Simulation summary

According to LDA, HFeO2 [P-1] (under 6 GPa) has a net magnetization of 0.00 μB/atom.
According to PBE+D3(BJ), TaPF [P3m1] has an E_f of -0.97 eV per atom.
According to PBEsol, kesterite-type copper zinc tin sulphide (-1% biaxial strain parallel to (001)) has a calculated band gap Eg of 0.18 eV.
According to PBE, Ba2FeSnO6 [P4/mmm] (uniaxial [001] strain of -2.25%, laterally clamped) has a maximum spin magnetic moment on a single atom of 3.078 μ_B.
At the AM05 level, Pt3TeO6 [R3] shows a calculated band gap Eg of 0.00 eV.
According to GW (G0W0@PBE), ScSbSe2Te [R3m] has a calculated minimum direct band gap of 1.096 eV.
According to LAK, VSi [Cmmm] has a density of states within about 0.2 eV of the Fermi energy of 0.611 states/eV per atom and an average band velocity magnitude at EF of 4.963 10⁵ m/s.
According to PBE, Ni3O2F4 [Pmn21] (remark: not the ground state) has a net magnetization of 0.45 μB/atom.
At the WC level, Sr2GaVO6 [Fm-3m] (remark: doubtful) shows a directional harmonic mean hole mass ⟨1/mh*⟩⁻¹ of 1.171 mₑ.
At the rSCAN level, RhCu2Al6 [C2/m] shows a density of states within about 0.2 eV of the Fermi energy of 0.267 states/eV per atom.
At the PBEsol level, Mn2SSe [P3m1] (remark: doubtful) shows a density of states within about 0.2 eV of the Fermi energy of 0.378 states/eV per atom and a spin polarization near the Fermi level of -38.65 %.
According to HSE06@PBE, InAlO3 [R32] (+1.6% biaxial strain in the (11-20) plane) has a calculated band gap Eg of 4.01 eV.
At the GFN1-xTB (tight binding) level, WMoS3Se [Cm] (+3% biaxial strain parallel to (100)) shows a CBM effective mass of 0.68 mₑ.
According to PW91, GeBiSbSe4 [I-4m2] has a lowest q = 0 optical phonon frequency ν_opt (minus sign if imaginary) of -107.9 cm^-1.
According to MACE-MPA-0 (machine-learned potential), TiCoAgAl [P4mm] (-1.2% biaxial strain parallel to (001)) has a V/N of 14.5 Å3/atom.
At the PBE level, CdZn4Se5 [I-4m2] (-2.4% biaxial strain in the (001) plane) shows a lattice strain Δd/d0 of the (001) planes of 2.794 %.
At the PBEsol level, GdRu2Ge2 [I4/mmm] (lattice fixed to that of GdFe2Ge2) shows a density of states within about 0.2 eV of the Fermi energy of 0.614 states/eV per atom and a maximum spin magnetic moment on a single atom of 6.803 μ_B.
At the PET-OMat-S (machine-learned potential) level, Ta2NbC3 [C2/m] shows a lowest q = 0 optical phonon frequency ν_opt (minus sign if imaginary) of 82.36 cm^-1.
According to PBE, Zn4Sb2S [P4/mmm] has a theoretical density of 5.479 g/cm^3, an average nearest-neighbour interatomic distance of 2.703 Å, a lattice constant a of 5.495 Å, a unit-cell parameter c of 5.392 Å and a ⟨dNN⟩ (Sb site, 6-fold coordination) of 2.730 Å.
According to revTPSS, Sc3TaO7 [C2221] (+2% biaxial strain parallel to (001)) (remark: doubtful) has a directional harmonic mean hole mass ⟨1/mh*⟩⁻¹ of 1.535 mₑ.
At the PBEsol level, Cd3S2Se [R3] shows an E_f of -0.60 eV per atom.
At the PBE level, K3TaNb2O9 [Cm] shows a calculated band gap Eg of 2.06 eV.
At the PBE+D3(BJ) level, W2Re2Se7Te [Pm] (+1.5% [100] uniaxial strain) shows a V/N of 20.5 Å3/atom.
According to r²SCAN, KInS2 [R-3m] (lattice fixed to that of AgInS2) has a calculated minimum direct band gap of 3.438 eV.
According to PBE+D3(BJ), TaPtTe4 [P2/m] has a V/N of 26.0 Å3/atom.
According to HSE06@PBE, GaAlO3 [R3c] has a calculated minimum direct band gap of 5.786 eV. When GaAlO3 (alloy, R-3c) is measured, the band gap is 6.45 eV (film, XPS energy-loss onset).
According to PBEsol, PdNi3 [Cmmm] (ε_biax = -3.6% in the (100) plane, all other strains zero) has an average nearest-neighbour interatomic distance of 2.464 Å, a d_min(Pd–first shell) of 2.464 Å and a maximum first-shell bond length around palladium of 2.535 Å.
At the PBE level, ordered In0.5Al0.5P [R3m] (lattice fixed to that of GaAlP2) shows an average nearest-neighbour interatomic distance of 2.337 Å and a ⟨dNN⟩ (In site, 4-fold coordination) of 2.448 Å.
At the MACE-MPA-0 (machine-learned potential) level, CoNi6Al [P4/mmm] shows a V/N of 11.1 Å3/atom.
At the PBEsol level, Cd2ZnTe3 [Imm2] (-3% biaxial strain parallel to (010)) shows a directional harmonic mean hole mass ⟨1/mh*⟩⁻¹ of 0.167 mₑ and a ⟨σ∥⟩ (tension positive) of -2.223 GPa.
According to PBEsol, ReFe3Ge8 [C222] (remark: doubtful: it includes the strain energy of another functional's geometry) has an E_f of -0.10 eV per atom.
At the HSE06 level, MnN [Fm-3m] shows a net magnetization of 1.87 μB/atom.